* La2Zn4InSi3 [P-4m2]: r2SCAN density of states at the Fermi level 0.28 per eV per atom
* monoclinic CaCrF$_5$ [P2$_1$/c, monoclinic]: r2SCAN+U average Bader charge of Ca 1.71 e, average Bader charge of Cr 2.08 e, average Bader charge of F -0.76 e
* orthorhombic ScTaB$_3$ [Cmcm, orthorhombic]: r2SCAN average QTAIM atomic volume of Sc 8.9 Å³, average QTAIM atomic volume of Ta 13.5 Å³, average QTAIM atomic volume of B 9.9 Å³
* Rh3PtBi4 [P2/m]: r2SCAN number of electrons in occupied 6p states per Bi atom 3.0, occupied Bi 6p band centre relative to E$_F$ -3.70 eV
* tetragonal TaFeRhIr [I$\bar{4}$m2, tetragonal]: r2SCAN net magnetization 0.00 μB per atom
* rhombohedral Ba$_2$Pt [R$\bar{3}$m, rhombohedral]: r2SCAN+rVV10 volume 44.4 A^3/atom
* AuCu3-type ScIn$_3$ [Pm$\bar{3}$m, cubic]: r2SCAN volume 22.6 A^3/atom [experiment: volume 22.18 Å³/atom (diffraction)]
* rhombohedral RbNa$_2$AlH$_6$ [R3, rhombohedral]: HSE06 calculated direct gap E$_g$^dir 4.18 eV, calculated band gap with SOC 3.67 eV
* trigonal LiInUBr$_6$ [P$\bar{3}$1c, trigonal]: r2SCAN+U number of electrons in occupied 4p states per Br atom 5.3, centroid of the occupied Br 4p PDOS (E$_{VBM}$ = 0) -2.55 eV
* tetragonal LaNi$_4$Zn$_2$ [I4/mmm, tetragonal]: r2SCAN R(450 nm) 56 %, R(550 nm) 59 %, R(633 nm) 61 %, R(650 nm) 62 %
* RbAuBrCl2 [C2/m]: r2SCAN+rVV10 magnitude of the Br quadrupole coupling constant 283 MHz, highest zero-field quadrupole resonance frequency of the Br nuclei 141 MHz, V$_{zz}$(Cl) 26.3 ×10²¹ V/m², η$_Q$(Cl) 0.09, magnitude of the Cl quadrupole coupling constant 52.0 MHz, highest zero-field quadrupole resonance frequency of the Cl nuclei 26.0 MHz
* monoclinic AuGe$_{13}$Si$_{17}$P [Pm, monoclinic]: r2SCAN average Bader charge of Au -0.93 e, average Bader charge of Ge -0.17 e, average Bader charge of Si 0.24 e, average Bader charge of P -0.84 e
* RbTlS3 [P21]: r2SCAN+rVV10 shifted to the HSE06 gap calculated onset–gap separation (E$_{onset}$ − E$_{gap}$) 0.12 eV, photon energy at which the direct absorption coefficient reaches 10 μm⁻¹ 2.35 eV, direct contribution to the absorption coefficient at 589 nm 4.9 per μm, theoretical maximum power conversion efficiency of a 0.5 μm thick solar cell from direct absorption 22.2 %
* rhombohedral Mg$_3$Ga$_2$S$_6$ [R3, rhombohedral]: r2SCAN average Bader charge of Mg 1.68 e, average Bader charge of Ga 1.35 e, average Bader charge of S -1.29 e
* monoclinic KTaOI$_4$ [C2, monoclinic]: r2SCAN+rVV10 b-axis hole mass m$_h$,b 0.34 m_e, hole effective mass m$_h$* at 25° to the [101] axis 3.2 m_e, hole effective mass m$_h$* at 8° to the [10$\bar{1}$] axis 6.9 m_e
* Ca2RhIr3Ga4 [P-4m2]: r2SCAN absorptive part of the interband relative permittivity at 3 eV 11, absorptive part of the interband relative permittivity at 5 eV 4.7
* orthorhombic Sr$_2$CoO$_4$ [Cmce, orthorhombic]: HSE06 calculated direct gap E$_g$^dir 1.82 eV
* orthorhombic LaAg$_2$Ga [Amm2, orthorhombic]: r2SCAN color coordinate L* 82, CIELAB red-green coordinate a* -3, CIELAB yellow-blue coordinate b* 7, chroma (C*$_{ab}$) 7
* monoclinic SnCl$_2$·2H$_2$O [P2$_1$/c, monoclinic]: r2SCAN+rVV10 V$_{zz}$(Sn) -17.5 ×10²¹ V/m², η$_Q$(Sn) 0.36
* monoclinic GaTi$_5$S$_8$ [C2/m, monoclinic]: r2SCAN average QTAIM atomic volume of Ga 24.2 Å³, average QTAIM atomic volume of Ti 9.2 Å³, average QTAIM atomic volume of S 23.7 Å³
* monoclinic RbLaSnSe$_3$ [P2$_1$/m, monoclinic]: r2SCAN+rVV10 V$_{zz}$(Rb) -2.85 ×10²¹ V/m², η$_Q$(Rb) 0.29, magnitude of the Rb quadrupole coupling constant 9.19 MHz, highest zero-field quadrupole resonance frequency of the Rb nuclei 4.66 MHz, V$_{zz}$(La) 4.30 ×10²¹ V/m², η$_Q$(La) 0.48
* orthorhombic Hf$_5$Ru$_6$In [Immm, orthorhombic], ruthenium-99 Mössbauer spectra: r2SCAN average isomer shift relative to Ru metal -0.22 mm/s
* monoclinic RbHSO$_4$ [P2$_1$/c, monoclinic]: r2SCAN splitting of the top two valence bands 0.00 eV
* Sr2PdCu [P21/m]: r2SCAN free-carrier plasma frequency 3.77 eV, √⟨v_F²⟩ 5.78 ×10⁵ m/s, resistivity–mean free path product (ρλ) 22.0 ×10⁻¹⁶ Ω m², ω$_p$,min 2.90 eV, highest plasma frequency ω$_p$ in any direction 4.65 eV, resistivity × MFP along the best axis 15.2 ×10⁻¹⁶ Ω m²
* TaMo6 [I4/mmm]: r2SCAN R(450 nm) 58 %, R(550 nm) 59 %, R(633 nm) 62 %, R(650 nm) 62 %
* cubic LiSr$_4$B$_3$N$_6$ [Im$\bar{3}$m, cubic]: HSE06 calculated VBM–CBM gap 3.21 eV
* monoclinic Ca$_2$RhZrO$_6$ [P2$_1$/c, monoclinic]: r2SCAN V$_{zz}$(Zr) -3.04 ×10²¹ V/m², η$_Q$(Zr) 0.98, magnitude of the Zr quadrupole coupling constant 12.9 MHz, highest zero-field quadrupole resonance frequency of the Zr nuclei 3.43 MHz
* orthorhombic Cu$_3$CoO$_6$ [Cmmm, orthorhombic]: HSE06 highest Co on-site moment magnitude within atom-centered spheres 1.92 μB, highest Cu on-site moment magnitude within atom-centered spheres 1.09 μB, highest O on-site moment magnitude within atom-centered spheres 0.40 μB
* C14H42CdN4O16 [C2]: r2SCAN+rVV10 stiffness coefficient c$_{11}$ 45.3 GPa, stiffness coefficient c$_{12}$ 17.2 GPa, stiffness coefficient c$_{13}$ 9.1 GPa, stiffness coefficient c$_{22}$ 34.2 GPa, stiffness coefficient c$_{23}$ 11.7 GPa, stiffness coefficient c$_{33}$ 31.1 GPa
* monoclinic C$_7$H$_9$N$_3$O [P2$_1$/c, monoclinic]: r2SCAN+rVV10 average Bader charge of C 0.25 e, average Bader charge of H 0.28 e, average Bader charge of O -1.27 e, average Bader charge of N -1.00 e
* CaNiSi$_2$O$_6$ clinopyroxene: r2SCAN+U volume 10.9 A^3/atom [experiment: volume 10.88 Å³/atom (diffraction)]
* monoclinic Rb$_2$PaNp$_2$Se$_6$ [C2/m, monoclinic]: r2SCAN+rVV10 shifted to the HSE06 gap long-wavelength limit of the optical refractive index n$_∞$ 2.29, optical permittivity ε$_{opt}$ 5.23, refractive index at a wavelength of 589 nm 2.65, birefringence Δn at long wavelengths 0.370, double refraction for 589 nm light 0.900, photon energy at which the direct absorption coefficient reaches 1 μm⁻¹ 2.00 eV